Simulation summary

Ni3Cu3Mo2 (P-6m2) | r2SCAN+rVV10 | theoretical electronic band gap 0.00 eV
CdAgRbSe2 (I-4m2) | DFT-r2SCAN | theoretical electronic band gap 1.07 eV
IrRuLaAsSi (P4mm), 1 + 1 superlattice | DFT-PBEsol | theoretical electronic band gap 0.00 eV
orthorhombic Ga2Se3 | DFT-HSE06 | theoretical electronic band gap 1.56 eV; vs experiment: Ga2Se3 (phase not stated): band gap = 1.9 eV
Al5Mo (P6_322) | DFT-r2SCAN | theoretical electronic band gap 0.00 eV
GaAl2WTiHf (Cm), 1 + 1 superlattice | DFT-HSE06 | theoretical electronic band gap 0.00 eV
InScTeSe (Pm), 1 + 1 superlattice | DFT-HSE06 | theoretical electronic band gap 0.00 eV
SnCdCuAgSe4 (I-4) | revPBE0 | theoretical electronic band gap 1.26 eV
KNbO3 (Pm-3m) | evGW@r2SCAN | theoretical electronic band gap 3.15 eV
CuMoNbTi (Pmmm), 1 + 1 superlattice | BEEF-vdW | theoretical electronic band gap 0.00 eV
Sc3Sb2Te (P-3m1) | DFT-HSE06 | theoretical electronic band gap 0.00 eV
ordered PbSe0.5S0.5 (R-3m), 2 + 2 superlattice | DFT-PBEsol | theoretical electronic band gap 0.17 eV; vs experiment: PbSe0.5S0.5 (alloy, Fm-3m): band gap = 0.33 eV (300 K)